DFT results

Q: What does hybrid DFT (HSE06) give for Rb$_2$CaMgAs$_2$ (space group P-4m2)?
A: The volume is 31.8 Å³ per atom.

Task: estimate the DFT (r2SCAN) result for AgAu$_4$Sn (space group F-43m).
Answer: volume 19.8 Å³ per atom

Task: estimate the DFT-PBEsol result for In2GeTe4 (space group I-4m2).
Answer: volume 29.5 Å³ per atom

Task: estimate the mBEEF result for Zn$_3$CuSe$_4$ (space group P-43m).
Answer: volume 22.6 Å³ per atom

Task: estimate the DFT-PBEsol result for In$_3$GaP$_3$Sb (space group Cm).
Answer: volume 26.0 Å³ per atom

Task: estimate the GFN1-xTB (tight binding) result for InAl$_5$As$_4$P$_2$ (space group P3m1).
Answer: volume 22.2 Å³ per atom

Task: estimate the DFT-PBEsol result for Ba$_2$InO$_3$F (space group P4/nmm).
Answer: volume 17.1 Å³ per atom

Task: estimate the PET-OMAD-S (machine-learned potential) result for SrCa$_2$In$_2$As$_4$ (space group P-1) (C2/m ordering).
Answer: volume 28.3 Å³ per atom

Q: What does PET-MAD-S 1.6 (machine-learned potential) give for Ba$_2$Mg$_5$Si$_3$ (space group P4mm)?
A: The volume is 25.5 Å³ per atom.

Experimentally, MoB (I41/amd) at ambient pressure has a volume of 10.23 Å³/atom (diffraction).
Task: estimate the DFT-PBEsol result for MoB (space group I41/amd) (at 2 GPa).
Answer: volume 10.1 Å³ per atom

Task: estimate the TM result for RaHg$_2$P$_2$ (space group P-3m1).
Answer: volume 26.2 Å³ per atom

Task: estimate the DFT (r2SCAN) result for BaSrMn$_4$O$_8$ (space group P-31m).
Answer: volume 15.0 Å³ per atom

Task: estimate the MACE-MPA-0 (machine-learned potential) result for BaTa$_2$O$_6$ (space group C2/m).
Answer: volume 16.1 Å³ per atom

Q: What does r2SCAN+D3(BJ) give for As8Te3 (space group R-3m) (-4.5% biaxial strain in the (0001) plane)?
A: The volume is 23.8 Å³ per atom.

Q: What does SevenNet-0 (machine-learned potential) give for Pb$_6$S$_2$SeTe$_3$ (space group C2/m) ((001) plane strained biaxially by -0.75%)?
A: The volume is 31.5 Å³ per atom.

Task: estimate the SevenNet-0 (machine-learned potential) result for PtNi$_3$Si$_2$ (space group P-6m2) (external pressure of 4.5 GPa).
Answer: volume 11.9 Å³ per atom

Task: estimate the DFT-PBEsol result for CaPdO$_3$ (space group P6$_3$/mmc).
Answer: volume 12.5 Å³ per atom

Task: estimate the CHGNet 0.3.0 (machine-learned potential) result for Nb2NiPt (space group P2/m) (+1.5% biaxial strain in the (001) plane).
Answer: volume 15.9 Å³ per atom

Task: estimate the MS-PBEl result for FeSi5 (space group I4/mcm) (-3% biaxial strain in the (001) plane).
Answer: volume 12.4 Å³ per atom

Task: estimate the SevenNet-0 (machine-learned potential) result for Pt$_6$Se (space group R-3m).
Answer: volume 16.5 Å³ per atom

Task: estimate the PET-MAD-S 1.6 (machine-learned potential) result for MgCu$_2$SiSSe$_3$ (space group Cm) ((001) plane strained biaxially by +1.6%).
Answer: volume 21.3 Å³ per atom

Q: What does DFT (r2SCAN) give for LaPtGaO$_6$ (space group P312)?
A: The volume is 13.4 Å³ per atom.

Task: estimate the DFT-PBEsol result for NbRh$_2$Co (space group Ama2).
Answer: volume 13.4 Å³ per atom

Q: What does hybrid DFT (HSE06) give for MgBeZn2O4 (space group I-42m)?
A: The volume is 10.4 Å³ per atom.